DFT results

r2SCAN run on SnGe2STe2 (space group P3m1), Pb substituting for Ge (next to 3 S and 3 Te), 1 in 8 finished: unit-cell parameter a = 4.186 Å, unit-cell edge length c = 11.09 Å, average distance from the dopant site to its 6 nearest neighbors = 3.098 Å, ΔV_atom/V_atom = 2.585 %
HSE06 run on SnSiO4 (space group Cmmm), Ge substituting for Sn, 1 in 4 finished: unit-cell parameter a = 6.188 Å, lattice parameter b = 6.352 Å, unit-cell edge length c = 2.893 Å, average distance from the dopant site to its 6 nearest neighbors = 1.908 Å, ΔV_atom/V_atom = -3.225 %
r2SCAN run on MgCr5Te8 (space group F-43m) finished: unit-cell parameter a = 11.54 Å, crystal density = 5.637 g cm⁻³, mean nearest-neighbour (NN) spacing = 2.730 Å, average distance d_avg from Te to the 4 nearest atoms = 2.753 Å
PBEsol run on La2Cu9Mn3As7 (space group P-6), Gd_La (18-fold site), 1-in-4 replacement (remark: not the ground state) finished: unit-cell parameter a = 9.700 Å, unit-cell edge length c = 3.961 Å, average distance from the dopant site to its 18 nearest neighbors = 3.184 Å, ΔV_atom/V_atom = -1.043 %
r2SCAN run on hexagonal InGaO3 finished: unit-cell parameter a = 3.330 Å, unit-cell edge length c = 12.07 Å; vs experiment: a = 3.31, c = 12.039 Å (diffraction)
r2SCAN run on MgYSc2Zn4 (space group R-3m) finished: unit-cell parameter a = 4.722 Å, unit-cell edge length c = 23.93 Å, crystal density = 5.008 g cm⁻³, mean nearest-neighbour (NN) spacing = 2.861 Å, min. internuclear distance = 2.844 Å
PBEsol run on Rb6Zr3S2F16 (space group P1), two dopants in close proximity finished: unit-cell parameter a = 7.581 Å, lattice parameter b = 8.726 Å, unit-cell edge length c = 8.354 Å, d_min(S–S) = 2.091 Å
PBEsol run on LaVO4 (space group P21/c), Gd substituting for V, 1 in 4 finished: unit-cell parameter a = 6.856 Å, lattice parameter b = 7.131 Å, unit-cell edge length c = 8.313 Å, average distance from the dopant site to its 4 nearest neighbors = 2.167 Å, ΔV_atom/V_atom = 0.503 %